First-principles data

r²SCAN run on tephroite (Mn₂SiO₄) finished: largest local moment = 4.21 μB, μ_0M_s = 0.00 T, E(lowest non-FM order) − E(FM) = -38 meV per magnetic atom; vs experiment: ordered moment 5 μB (orthorhombic, for Mn, 4.2 K)
r²SCAN run on HgNa₂F₆ (Pnnm, no. 58) finished: largest local moment = 0.58 μB, μ_0M_s = 0.16 T, E(lowest non-FM order) − E(FM) = 2 meV per magnetic atom
r²SCAN run on Cr₂Ta₂C₃ (R3̄m, no. 166) finished: largest local moment = 1.99 μB, μ_0M_s = 0.00 T, absolute spin polarisation at the Fermi level = 0.00 %, E(lowest non-FM order) − E(FM) = -129 meV per magnetic atom
r²SCAN run on GaFe₅ (Cmmm, no. 65) finished: largest local moment = 2.82 μB, μ_0M_s = 2.11 T, absolute spin polarisation at the Fermi level = 34 %, E(lowest non-FM order) − E(FM) = 82 meV per magnetic atom
r²SCAN+U run on TaFeBa₄O₈ (Cmmm, no. 65) finished: largest local moment = 4.00 μB, μ_0M_s = 0.00 T, E(lowest non-FM order) − E(FM) = -13 meV per magnetic atom
r²SCAN+U+rVV10 run on Cu3(SeO3)2F2 (C2/m) finished: largest local moment = 0.74 μB, μ_0M_s = 0.00 T, E(lowest non-FM order) − E(FM) = -40 meV per magnetic atom
r²SCAN run on Zn₃CoSc₄ (P4/mmm, no. 123) finished: largest local moment = 1.43 μB, μ_0M_s = 0.00 T, absolute spin polarisation at the Fermi level = 0.00 %, E(lowest non-FM order) − E(FM) = -5 meV per magnetic atom
r²SCAN run on GeNbO₄ (I4₁/amd, no. 141) finished: largest local moment = 0.54 μB, μ_0M_s = 0.00 T, E(lowest non-FM order) − E(FM) = -12 meV per magnetic atom
r²SCAN run on Mn₃Si (I4/mmm, no. 139) finished: largest local moment = 3.33 μB, μ_0M_s = 0.26 T, absolute spin polarisation at the Fermi level = 77 %, E(lowest non-FM order) − E(FM) = -159 meV per magnetic atom; vs experiment: Mn3Si (DO3, Fm-3m): ordered moment 0.19 μB (for Mn, A,C site)
r²SCAN run on IrFe (Pm3̄m, no. 221) finished: largest local moment = 3.35 μB, μ_0M_s = 0.00 T, absolute spin polarisation at the Fermi level = 0.00 %, E(lowest non-FM order) − E(FM) = -137 meV per magnetic atom
r²SCAN+U run on V₂Ti₂O₇ (C2/m, no. 12) finished: largest local moment = 1.53 μB, μ_0M_s = 0.00 T, E(lowest non-FM order) − E(FM) = -3 meV per magnetic atom
r²SCAN run on PdPuSi₃ (I4mm, no. 107) (remark: the magnetic order is undecided) finished: largest local moment = 5.04 μB, μ_0M_s = 0.70 T, absolute spin polarisation at the Fermi level = 69 %, E(lowest non-FM order) − E(FM) = 2 meV per magnetic atom
r²SCAN run on AlVMn₂ (Fm3̄m, no. 225) finished: largest local moment = 3.29 μB, μ_0M_s = 0.88 T, absolute spin polarisation at the Fermi level = 12 %; vs experiment: ordered moment 1.5 μB (for Mn, give or take 0.3, by neutron diffraction), saturation moment per atom 0.485 μB (L21, 5 K)
r²SCAN run on Sn₄MnTi (P6₂22, no. 180) finished: largest local moment = 3.67 μB, μ_0M_s = 0.27 T, absolute spin polarisation at the Fermi level = 11 %, E(lowest non-FM order) − E(FM) = 47 meV per magnetic atom
r²SCAN+rVV10 run on Ba4GaSn3 (Pmm2) (remark: the magnetic order is undecided) finished: largest local moment = 0.10 μB, μ_0M_s = 0.02 T, absolute spin polarisation at the Fermi level = 40 %
r²SCAN run on OsNiO₄ (Cmmm, no. 65) finished: largest local moment = 1.43 μB, μ_0M_s = 0.18 T, absolute spin polarisation at the Fermi level = 32 %, E(lowest non-FM order) − E(FM) = 28 meV per magnetic atom
r²SCAN run on FeBi₂O₆ (C2/c, no. 15) finished: largest local moment = 1.25 μB, μ_0M_s = 0.00 T, E(lowest non-FM order) − E(FM) = -15 meV per magnetic atom
r²SCAN run on Rh₅V₃ (Amm2, no. 38) finished: largest local moment = 1.34 μB, μ_0M_s = 0.00 T, absolute spin polarisation at the Fermi level = 0.00 %, E(lowest non-FM order) − E(FM) = -32 meV per magnetic atom
r²SCAN run on D019 SnFe₃ (P6₃/mmc, no. 194) finished: largest local moment = 2.78 μB, μ_0M_s = 1.64 T, absolute spin polarisation at the Fermi level = 31 %, E(lowest non-FM order) − E(FM) = 49 meV per magnetic atom; vs experiment: ordered moment 2.27 μB (D0_19, for Fe, 77 K), saturation magnetisation 1.48 T (300 K)
r²SCAN+rVV10 run on Co₂Fe₂MgHo (Imm2, no. 44) (remark: 4f moments left out) finished: largest local moment = 2.69 μB, μ_0M_s = 0.97 T, absolute spin polarisation at the Fermi level = 48 %, E(lowest non-FM order) − E(FM) = 100 meV per magnetic atom
r²SCAN+rVV10 run on MnK₂Br₅ (I4mm, no. 107) finished: largest local moment = 3.75 μB, μ_0M_s = 0.18 T, E(lowest non-FM order) − E(FM) = 18 meV per magnetic atom
r²SCAN+U run on Ta₂NiBa₃O₉ (P3̄m1, no. 164) finished: largest local moment = 1.74 μB, μ_0M_s = 0.00 T, E(lowest non-FM order) − E(FM) = -1 meV per magnetic atom
r²SCAN+U run on V₂Sc₄O₉ (P3̄c1, no. 165) finished: largest local moment = 1.52 μB, μ_0M_s = 0.00 T, E(lowest non-FM order) − E(FM) = -7 meV per magnetic atom
r²SCANh run on Cu2MoO5 (C2/m) finished: largest local moment = 0.71 μB, μ_0M_s = 0.00 T, E(lowest non-FM order) − E(FM) = -4 meV per magnetic atom
r²SCAN run on GaFe₂ (Pnma, no. 62) finished: largest local moment = 2.66 μB, μ_0M_s = 1.56 T, absolute spin polarisation at the Fermi level = 14 %, E(lowest non-FM order) − E(FM) = 113 meV per magnetic atom
r²SCAN run on Al₆Fe₆Tb (Immm, no. 71) (remark: 4f moments left out; the magnetic order is undecided) finished: largest local moment = 2.38 μB, μ_0M_s = 0.78 T, absolute spin polarisation at the Fermi level = 5 %, E(lowest non-FM order) − E(FM) = 4 meV per magnetic atom
r²SCAN run on SnTi₂Hf (Cmcm, no. 63) finished: largest local moment = 0.73 μB, μ_0M_s = 0.00 T, absolute spin polarisation at the Fermi level = 0.00 %, E(lowest non-FM order) − E(FM) = -23 meV per magnetic atom
r²SCAN run on Al₅Co₆Fe (Cmmm, no. 65) finished: largest local moment = 3.03 μB, μ_0M_s = 0.00 T, absolute spin polarisation at the Fermi level = 0.00 %, E(lowest non-FM order) − E(FM) = -13 meV per magnetic atom
r²SCAN+rVV10 run on CaLa2Sb2 (I4/mmm) finished: largest local moment = 0.07 μB, μ_0M_s = 0.00 T, absolute spin polarisation at the Fermi level = 0.00 %, E(lowest non-FM order) − E(FM) = -11 meV per magnetic atom
r²SCAN+rVV10 run on Ni₃GeH (Pm3̄m, no. 221) (remark: the magnetic order is undecided) finished: largest local moment = 0.05 μB, μ_0M_s = 0.04 T, absolute spin polarisation at the Fermi level = 5 %, E(lowest non-FM order) − E(FM) = 0.0 meV per magnetic atom
r²SCAN run on AlCo₂B₂ (Cmmm, no. 65) finished: largest local moment = 0.54 μB, μ_0M_s = 0.00 T, absolute spin polarisation at the Fermi level = 0.00 %, E(lowest non-FM order) − E(FM) = -7 meV per magnetic atom
r²SCAN+U run on V₂CrLi₃O₆ (C2/m, no. 12) finished: largest local moment = 2.41 μB, μ_0M_s = 0.00 T, E(lowest non-FM order) − E(FM) = -56 meV per magnetic atom